With HSE06@PBE, we obtain for GeSi₃O₈ (#47) a calculated Eg of 5.65 eV.

Calculations on a LaPd₂Sb₂(100) slab (#129) (slab thickness = 6.9 Å) with r²SCAN yield a calculated Eg of 0.00 eV. When bulk LaPd2Sb2 (P4/nmm) is measured, the band gap is 0 eV (a metal, no gap).

With PBEsol+D3, we obtain for a 2D sheet of InSbSTe₂ (#160) (3 monolayers) a calculated Eg of 0.29 eV.

With PBEsol, we obtain for the (100) surface of In2AlSb3 (I-4m2) (4.5 Å film) a calculated Eg of 1.05 eV.

Calculations on a 2D sheet of InGaS₂ (#160) (2 monolayers) with rev-vdW-DF2 yield a calculated Eg of 1.34 eV.

Calculations on a SnGe₂SeTe₂(11-20) slab (#156) (slab thickness = 8.5 Å) with LDA+SOC yield a calculated Eg of 0.65 eV.

Calculations on CdIn₂Se₃S (#1) with HSE06 yield a calculated Eg of 2.01 eV.

With HSE06, we obtain for the (10-10) surface of LiCl (P63mc) (13.6 Å film) a calculated Eg of 7.06 eV. When bulk LiCl (Fm-3m) is measured, the band gap is 9.4 eV.

Calculations on a chalcopyrite ZnSnSb₂(110) slab (slab thickness = 9.0 Å) with PBE (remark: doubtful: the gap is so narrow that the bands may be crossed or inverted) yield a calculated Eg of 0.12 eV. As measured, bulk ZnSnSb2 (I-42d) has a band gap of 0.4 eV.

Calculations on Ga₃PAs₂ (#156) with AM05 yield a calculated Eg of 0.85 eV.

With HSE06@PBE, we obtain for a polar orthorhombic ZrO₂(100) slab (slab thickness = 7.8 Å) a calculated Eg of 5.51 eV. As measured, bulk ZrO2 (phase not stated) has a band gap of 5.8 eV.

Calculations on InMo (#221) with r²SCAN yield a calculated Eg of 0.00 eV.

With PBE+D3(BJ), we obtain for a sheet of InGaSeTe (R3m) (1 layer) a calculated Eg of 0.48 eV.

Calculations on Al₃InAs₄ (#215) with r2SCAN+D3(BJ)-ATM yield a calculated Eg of 1.91 eV.

With HSE06, we obtain for CeOS (#156) a calculated Eg of 0.89 eV.

With HSE06, we obtain for Al₂SbAs (#156) a calculated Eg of 1.01 eV.

With PBEsol, we obtain for GeO2 (P43212) a calculated Eg of 3.38 eV. In the lab, GeO2 (rutile, P42/mnm) shows a band gap of 4.6 eV (single crystal, spectroscopic ellipsometry).

With WC, we obtain for rock-salt PbSe a calculated Eg of 0.35 eV. When it is measured, the band gap is 0.27 eV (halite).

Calculations on a Cd₄ZnTe₅(11-20) slab (#160) (slab thickness = 9.1 Å) with HSE06 yield a calculated Eg of 2.23 eV. Measurements on Cd0.8Zn0.2Te (alloy, F-43m) find an optical gap of 1.57 eV (300 K, transmission cut-on energy, optical transmission).

Calculations on ScIn3N4 (Pm-3m) with PBE0 yield a calculated Eg of 1.64 eV.

With PBEsol, we obtain for TiO2 (P6222) a calculated Eg of 3.39 eV. In the lab, TiO2 (phase not stated) shows a band gap of 3.03 eV (0 K).

Calculations on a (001)-oriented film of PtCu₂Al₂ (~13 Å thick ({110} of the parent tetragonal lattice), outermost Cu replaced by Ni) with PBE yield a calculated Eg of 0.00 eV.

With PBE, we obtain for a HInO₂(110) slab (#31) (slab thickness = 13.6 Å) a calculated Eg of 1.38 eV. In experiments on HInO2 (Pmn21), the optical gap is 3.7 eV (at an unstated temperature, by diffuse reflectance, on a powder).

With HSE06@PBE, we obtain for the (110) surface of zinc-blende GaAs (F-43m) (4.1 Å film) a calculated Eg of 2.12 eV. Experimentally, bulk GaAs (sphalerite, F-43m) has a band gap of 1.42 eV (298 K).

With r2SCAN+D4, we obtain for B₁₂AsP (#160) a calculated Eg of 2.78 eV.

Calculations on Sr₂ScVO₆ (#87) with PBE yield a calculated Eg of 1.40 eV.

With PBE, we obtain for the (11-20) surface of GeSi3 (P3m1) (7.8 Å film, hydrogen-capped) a calculated Eg of 1.69 eV.

Calculations on wurtzite GaP (P63mc) with HSE06@PBE yield a calculated Eg of 2.16 eV. When GaP (P63mc) is measured, the band gap is 2.19 eV (nanostructure, film, 10 K, photoluminescence excitation).

With LDA, we obtain for a zinc-blende SiGe(110) slab (hydrogen-terminated film, 11.9 Å thick) a calculated Eg of 0.94 eV. When Si0.5Ge0.5 (alloy, amorphous) is measured, the optical gap is 1.45 eV (film, hydrogenated a-Si,Ge:H, about 50 at.% Ge, glow discharge, Tauc plot).

With r²SCAN, we obtain for the (11-20) surface of IrCo2 (P-3m1) (6.6 Å film) a calculated Eg of 0.00 eV.

With WC, we obtain for Pb₂SeS (#123) a calculated Eg of 0.26 eV. Experiment gives PbS0.5Se0.5 (alloy, Fm-3m) a band gap of 0.33 eV (300 K).

With revPBE+D3(BJ), we obtain for a (11-20)-oriented film of CsRbI₂ (slab thickness ca. 11 Å, Miller indices {110} in the underlying cubic lattice, K substitution at the outermost Rb positions) a calculated Eg of 3.59 eV.